Simulation summary

GeSi8C (Cm) | r²SCAN | lattice constant a 19.36 Å | lattice constant b 3.698 Å | lattice constant c 5.233 Å | β of the conventional cell 105.6 °
SnSi4 (Cm), neutral point defect Si_Sn, tin-rich, 30 atoms/cell | vdW-DF3-opt1 (remark: doubtful: it includes the strain energy of another functional's geometry) | formation energy -0.44 eV
Fe5Pt2Pd2Ni (P4mm) | HSE12 | density of states within about 0.2 eV of the Fermi level 0.379 states/eV per atom | spin polarisation near the Fermi level -48.91 % | largest spin moment on one atom 3.502 μB
TaNb3P4 (Cm) | r²SCAN | density 7.865 g/cm³ | mean distance to the nearest neighbour 2.508 Å | lattice constant a 6.397 Å | lattice constant b 8.654 Å | lattice constant c 4.729 Å | β of the conventional cell 109.7 °
B3P2N (Cmcm) | GFN1-xTB (tight binding) | volume 13.1 Å³ per atom
GeSiO4 (Pmmm), S substituting for O (next to 3 Ge), 1 in 32 | r²SCAN | calculated widest gap near the Fermi level 3.077 eV | calculated gap between filled and empty levels 3.077 eV
La3MoW2N6 (C2/m) | PET-OMAD-S (machine-learned potential) (remark: doubtful: the cell and its end members may not have kept one structure) | energy of mixing from LaMoN2 and LaWN2 in the P4/mmm structure -2.379 meV/atom
Hf2Zr3C5 (C2/m), (100) facet, 4.7-Å-thick slab | HISS | calculated band gap 0.00 eV
Zr4GaSb (P4/mcc) | r2SCAN+SOC | density of states within about 0.4 eV of the Fermi level 0.635 states/eV per atom
InGa3As4 (Pm), point defect Hg_Ga (site 1 of 3), 1-in-12 replacement | HSE | substitution energy 1.74 eV
NiPdF10 (P-1) | r2SCAN+D3(BJ) | magnetic moment 0.33 μB per atom
YScTa2Ir4SbP3 (Pm) | r²SCAN | formation energy -0.86 eV per atom
BaLaF5 (C2/c), point defect K_Ba, 1-in-6 replacement | HSE (remark: doubtful: it includes the strain energy of another functional's geometry) | substitution energy 8.15 eV
Ba2Sr2Pd (P4/mmm), neutral point defect Ar_i, 30-atom supercell, referenced to the pure elements | GGA-PBEsol | formation energy 1.25 eV
K2CaSn2S4 (C2/m), (100) facet, 6.5-Å-thick slab | r2SCAN+D3(BJ) | surface energy 0.37 J/m²
Rb3KS2 (P-4m2), point defect Br_S, 1-in-8 replacement | r²SCAN | lattice constant a 5.508 Å | lattice constant c 7.789 Å | mean distance from the doped site to its 8 nearest neighbours 3.566 Å | change in volume per atom 4.078 %
Pt3Pd2Cu (P-3m1), (10-10) facet, 4.7-Å-thick slab | GGA-PBEsol | work function 5.51 eV
MoNiCu2 (P4mm), (110) surface, 7.3 Å film | HSE12s | calculated band gap 0.00 eV
La2Zr2O7 (Fd-3m), point defect Au_Zr, 1-in-8 replacement | r²SCAN | net spin moment of the cell 1 μB | largest spin moment on one atom 0.362 μB
MoMn2Ga (Fm-3m), (110) facet, 6.2-Å-thick slab | BEEF-vdW (remark: doubtful: it includes the strain energy of another functional's geometry) | surface energy 1.77 J/m²
Sc8C4S2TeSe (Imm2) | r²SCAN | density of states within about 0.4 eV of the Fermi level 0.130 states/eV per atom | energy of mixing from Sc4C2SSe and Sc4C2STe in the P-6m2 structure 13.06 meV/atom
Mg14InBi (P-6m2), neutral point defect V_Mg (next to 1 Bi, 1 In and 10 Mg), 48-atom supercell | HSE (remark: doubtful) | density of states within about 0.4 eV of the Fermi level 0.344 states/eV per atom
stannite Cu2ZnSnSe4, point defect Hf_Cu, 1-in-8 replacement | GGA-PBEsol (remark: doubtful: the moment doesn't fit the electron count, so bands are partly filled on this k-mesh) | calculated gap between filled and empty levels 0.000 eV
Si2CGe (Fmm2), (110) surface, 8.1 Å film | HSE | electron affinity 4.46 eV
V2Fe3Al, (101) surface slab, around 11 Å thick, {310} surface in the parent cubic setting | PBEsol+DMFT | largest lasting moment of a d shell in the paramagnet 1.328 μB | largest instantaneous moment of a d shell 2.120 μB | mass enhancement of the quasiparticles 2.019
Si2Te2I (P-1) | HSE06+D3 | volume 36.5 Å³ per atom
Sr3PtSn3 (P-1), neutral N interstitial, 28-atom cell, from the pure elements | GGA-PBEsol | formation energy 0.22 eV
HfPtSi (P2_1/m), neutral point defect Pt_i, 36-atom supercell | GGA-PBEsol | density of states within about 0.4 eV of the Fermi level 0.344 states/eV per atom
alpha-Zn3V2O8, point defect Pt_V, 1-in-4 replacement | GGA-PBEsol (remark: doubtful) | calculated widest gap near the Fermi level 0.834 eV; vs experiment: undoped Zn3V2O8 (Cmce): band gap 2.96 eV (powder, UV-vis absorption edge with integrating sphere)
AgAl7 (P4/mmm), neutral point defect V_Al (site 1 of 4), aluminum-rich, 32 atoms/cell | r2SCAN+SOC (remark: doubtful: it includes the strain energy of another functional's geometry) | formation energy 0.81 eV
In4P3Sb (P1), neutral point defect V_In (site 1 of 4), 32-atom supercell, referenced to the pure elements | PET-OMat-S (machine-learned potential) | formation energy 1.69 eV
Al6C3N2 (R-3m), point defect Sn_Al (next to 1 C and 3 N), 1-in-24 replacement | optPBE-vdW (remark: doubtful) | net spin moment of the cell 0.157 μB | largest spin moment on one atom 0.005 μB